DFT results

r2SCAN predicts that MnTcF6 (P4_2nm, #102) has a V/N of 14.1 Å^3/atom.
r2SCAN+U gives Lu4Fe3O12 (P1, #1) (remark: the magnetic order is undecided) a magnetization M of 0.11 Bohr magnetons per atom.
r2SCAN predicts that TmMoO4Cl (C2/m, #12) has a formation energy per atom of -2.75 eV atom⁻¹.
r2SCAN predicts that MgCr3O6 (R3, #146) (remark: the magnetic order is undecided) has a magnetization M of 0.00 Bohr magnetons per atom.
r2SCAN predicts that Na2SiTeO6 (R3) has a computed smallest direct gap of 4.26 eV.
r2SCAN gives WOsB (Ima2, #46) a density of 18.21 g/cm3, a formation energy ΔE_cp relative to the most competing phases of 100 meV per atom, a cohesive energy per atom of 7.58 eV atom⁻¹ and a DOS at the Fermi level of 0.33 per eV per atom.
r2SCAN gives Cu2TiBr6 (C2/m, #12) a density of 4.26 g/cm3 and a cohesive energy per atom of 3.17 eV atom⁻¹.
r2SCAN+U gives Cs2NiVF6 (Fm-3m, #225) a density of 5.36 g/cm3.
PBE gives LiSrBi (Pnma) a V/N of 29.4 Å^3/atom.
r2SCAN gives SrRh2Cu3 (P6/mmm) a maximum magnetic moment on an individual atom of 0.47 μ_B, a magnetisation μ_0M of 0.12 T, a magnitude of the spin polarisation P at the Fermi energy of 29 % and a magnetic energy difference ΔE = E_other − E_FM (lowest-energy other order) of 12 meV per magnetic atom.
PBE predicts that BaLuInBr6 (P-31c, #163) has a density of 4.08 g/cm3, a formation energy ΔE_cp relative to the most competing phases of 21 meV per atom and a cohesive energy per atom of 3.56 eV atom⁻¹.
r2SCAN+rVV10 gives ordered Na0.5Li0.5BO2 (R3, #146) a shear modulus of 24 GPa and a Young's modulus of elasticity of 63 GPa.
r2SCAN predicts that CoRh2Zn (P4/mmm, #123) has a magnetization M of 0.93 Bohr magnetons per atom.
PBE predicts that vacancy-ordered double perovskite potassium hexabromopalladate(IV) has a computed smallest direct gap of 0.52 eV.
r2SCAN gives TiVGaC (P-3m1, #164) a shear modulus of 129 GPa and a Young's modulus of elasticity of 309 GPa.
r2SCAN+U predicts that Mn2VO4 (I41/amd) has a magnetization M of 0.00 Bohr magnetons per atom.
r2SCAN gives LiMn2F5 (I-42m) a density of 3.75 g/cm3, a formation energy ΔE_cp relative to the most competing phases of 436 meV per atom and a cohesive energy per atom of 4.08 eV atom⁻¹.
r2SCAN+U predicts that VIBr (Imma, #74) has a maximum magnetic moment on an individual atom of 2.62 μ_B, a magnetisation μ_0M of 0.00 T and a magnetic energy difference ΔE = E_other − E_FM (lowest-energy other order) of -2 meV per magnetic atom.
HSE06 gives Cs4AgCl3 (Pm-3m) a computed band gap of 2.12 eV.
r2SCAN+U gives lithium calcium silicate (Li2CaSiO4) (I-42m, #121) a V/N of 10.2 Å^3/atom. As measured, Li2CaSiO4 (I-42m) has a volume of 10.33 Å³/atom (diffraction).
r2SCAN+rVV10 predicts that Se11Br2 (C2, #5) has a lattice energy of 242.2 kJ/mol.
r2SCAN+U gives CsKCoO3 (Aem2) a V/N of 20.1 Å^3/atom.
r2SCAN+rVV10 predicts that Sn2TaO2F5 (P-1) (no spin) has a formation energy per atom of -2.71 eV atom⁻¹.
r2SCAN+rVV10 gives LiScSe2 (Cmmm, #65) a V/N of 20.3 Å^3/atom.